DFT results

| compound | space group | system | theory | remark | result | measured |
|---|---|---|---|---|---|---|
| scandium gallium aluminum nitride (ScGaAlN₃) | Imm2, #44 | +1% (001) biaxial strain | PBE | - | strain energy 2.901 meV atom⁻¹; mean biaxial stress (tension positive) 4.728 GPa | - |
| face-centered cubic Ti | - | - | LDA | - | density of electronic states g(E) within roughly 0.2 eV on either side of the Fermi level 1.673 states/eV per atom; average Fermi velocity 3.580 10⁵ m/s | - |
| ordered Sn₀.₁₂₅Ge₀.₈₇₅ | P3m1, #156 | - | PBE | - | Voigt–Reuss–Hill shear modulus 37.28 GPa; Young's modulus E in the Hill approximation 91.06 GPa; C11 106.5 GPa; C12 33.03 GPa; C13 21.71 GPa; C33 124.2 GPa | - |
| Pd₄GeV | P-6m2, #187 | - | vdW-DF-C09 | doubtful: it includes the strain energy of another functional's geometry | ΔE_f -0.23 eV/atom | - |
| Co3Pb2S2 | R-3m | - | PBEsol | - | V/N 16.1 Å^3/atom | - |
| Ti₃Ir₃GeSi₂ | P-62m, #189 | - | AM05 | - | ΔE_f -0.91 eV/atom | - |
| beryllium zinc selenide (BeZnSe₂) | P3m1, #156 | - | PBEsol | - | ρ_calc 4.911 g/cm³; mean NN distance 2.284 Å; lattice parameter along the a axis 3.798 Å; c-axis length 6.290 Å; mean distance d_avg of the 4 nearest atoms from the Be site 2.278 Å | - |
| Na2LiSbO4 | P-6m2 | - | revPBE | - | V/N 14.3 Å^3/atom | - |
| CdSiMoO₆ | P312, #149 | under uniaxial strain of +3.6% in the [1-100] direction | BLYP | - | theoretical E_g 1.66 eV | - |
| titanium tungsten oxide (TiWO₅) | I4mm, #107 | pressurized to 4 GPa | vdW-DF-cx | - | V/N 17.0 Å^3/atom | - |
| Na3As | Fm-3m | - | PBEsol | - | lowest zone-center optical phonon frequency (negative if imaginary) 92.34 cm-1 | - |
| Si₄C₃Ge | P-4m2, #115 | - | PBE+D3(BJ) | - | V/N 12.2 Å^3/atom | - |
| indium aluminum oxide (InAlO₃) | R32, #155 | in the unit cell of InGaO₃ | HSEsol | - | theoretical E_g 3.34 eV | - |
| rhombohedral CrCl₃ | - | - | rVV10 | - | lowest zone-center optical phonon frequency (negative if imaginary) 112.5 cm-1 | - |
| Mg₃Cu₂O₄Cl₂ | I4/mmm, #139 | - | SevenNet-l3i5 (machine-learned potential) | doubtful: it includes the strain energy of another functional's geometry | ΔE_f -1.41 eV/atom | - |
| SnCSi₂Te₈ | P3m1, #156 | - | rev-vdW-DF2 | - | V/N 57.1 Å^3/atom | - |
| ordered CdS₀.₅Se₀.₅ | - | sheet | PBEsol | - | theoretical smallest valence-to-conduction band gap at the same k-point 1.772 eV | - |
| ordered Zr₀.₂₅Ti₀.₇₅O₂ | P2/m, #10 | -3% (010) biaxial strain | r2SCAN | - | lattice parameter along the a axis 4.514 Å; b lattice parameter 3.111 Å; c-axis length 9.049 Å; ρ_calc 4.742 g/cm³; mean NN distance 1.926 Å; minimum first-shell coordination distance d_min of O 1.899 Å | - |
| Ba₂PCl | R-3m, #166 | under uniaxial strain of +4.5% in the [1-100] direction | PET-OMat-S (machine-learned potential) | - | V/N 37.2 Å^3/atom | unstrained Ba2PCl (R-3m): volume = 35.15 Å³/atom (diffraction) |
| Pb5C4Ge | R3m | - | LDA | - | ΔE_f 1.36 eV/atom | - |
| LaCuOS | P4/nmm, #129 | - | GW (G₀W₀@PBE) | - | theoretical E_g 2.79 eV | band gap = 3.14 eV (tetragonal, direct) |
| GeSb₂Te₄ | - | sheet, -1% in-plane uniaxial strain perpendicular to the shortest lattice vector | rSCAN | - | strain energy 0.603 meV atom⁻¹; 2D uniaxial stress σ (positive in tension) -0.854 N/m | - |
| hafnium tantalum niobium nitride (HfTaNbN₃) | Imm2, #44 | - | PBEsol | - | lattice parameter along the a axis 3.108 Å; b lattice parameter 4.394 Å; c-axis length 9.497 Å; ρ_calc 12.66 g/cm³; mean NN distance 2.181 Å; minimum first-shell coordination distance d_min of Hf 2.166 Å | - |
| delta2-MoN | - | -0.5% (0001) biaxial strain | PBEsol | - | V/N 9.7 Å^3/atom | unstrained MoN (P63mc): volume = 10.01 Å³/atom (diffraction) |